Simulation summary

| crystal | space group | case | theory | remark | result | experimental value |
|---|---|---|---|---|---|---|
| Ti6CoAs4 | C2/m | - | PBE | - | maximum local spin moment 0.000 Bohr magnetons | - |
| LaNdO3 | P3m1 | - | PBEsol0 | - | maximum local spin moment 2.818 Bohr magnetons | - |
| KCr2O4 | Pnma | - | PBE+U | - | maximum local spin moment 2.930 Bohr magnetons | - |
| MnS | R-3m | - | LDA | - | maximum local spin moment 3.928 Bohr magnetons; direction-averaged hole mass mh (harmonic mean) 0.243 m₀ | MnS (α, Fm-3m): ordered moment 5 μB (for Mn, 4.2 K) |
| GdYO3 | P3m1 | - | HSE06 | - | maximum local spin moment 6.845 Bohr magnetons | - |
| NaFeO2 | C2/m | - | r²SCAN+rVV10 | doubtful | maximum local spin moment 4.068 Bohr magnetons | NaFeO2 (β, Pna21): ordered moment 4.2 μB (for Fe, 290 K) |
| CuVTiO4 | C2/m | - | r2SCAN | - | maximum local spin moment 1.860 Bohr magnetons | - |
| Fe3Co2Ni | P4/mmm | +2% axial strain in the [001] direction | PBE | - | maximum local spin moment 2.708 Bohr magnetons | - |
| hexagonal Gd2O3 | P-3m1 | - | optB86b-vdW+U | - | maximum local spin moment 6.842 Bohr magnetons | - |
| antifluorite K2ReCl6 | - | - | PBEsol | - | maximum local spin moment 2.134 Bohr magnetons | ordered moment 2.6 μB (for Re, 4.2 K) |
| Ba2OsAlO6 | Fm-3m | - | r2SCAN | not the ground state; doubtful | maximum local spin moment 1.348 Bohr magnetons | - |
| BaCoNiAs2 | I-4m2 | - | PW91 | doubtful | maximum local spin moment 0.701 Bohr magnetons | - |
| Rb2AgVO4 | Cmc2_1 | - | r2SCAN | - | maximum local spin moment 0.000 Bohr magnetons | - |
| SrMnBi2 | I-4m2 | +2.25% axial strain in the [110] direction | B3LYP | - | maximum local spin moment 4.156 Bohr magnetons | unstrained SrMnBi2 (I4/mmm): ordered moment 3.75 μB (single crystal, for Mn, 10 K, single-crystal neutron diffraction) |
| Ba2Fe2OS2F2 | I4/mmm | -1.2% axial strain in the [001] direction | PBEsol | - | maximum local spin moment 3.292 Bohr magnetons; energy relative to the unstrained structure 0.730 meV/atom; σ (uniaxial, tension positive) -0.983 GPa | - |
| MnBr2 | - | nanosheet, ε_biax = +1.5% in plane | r²SCAN0 | - | maximum local spin moment 4.628 Bohr magnetons | - |
| V2SiO5 | Cmc2_1 | - | r2SCAN | - | maximum local spin moment 1.810 Bohr magnetons | - |
| BeCe2As2Te | P-6m2 | - | PBEsol | - | maximum local spin moment 0.879 Bohr magnetons | - |
| Ni2S3O9 | P6_3/m | - | PBE+U | - | maximum local spin moment 1.750 Bohr magnetons | - |
| LiCuFeF4 | P4_122 | - | r2SCAN | - | maximum local spin moment 3.710 Bohr magnetons | - |
| Cu2MgWO6 | R3 | - | PBEsol | - | maximum local spin moment 0.631 Bohr magnetons | - |
| Ni2SiO4 | Fd-3m | AFM stacking of FM (001) layers | LDA | - | maximum local spin moment 1.541 Bohr magnetons | Ni2SiO4 (Pnma): ordered moment 2.08 μB (for Ni, 2 K, neutron powder diffraction) |
| Au2NiFeF7 | Imma | - | r2SCAN | - | maximum local spin moment 4.250 Bohr magnetons | - |
| Sr2ZrRuO6 | P4/mmm | - | HSE06 | not the ground state | maximum local spin moment 1.531 Bohr magnetons | - |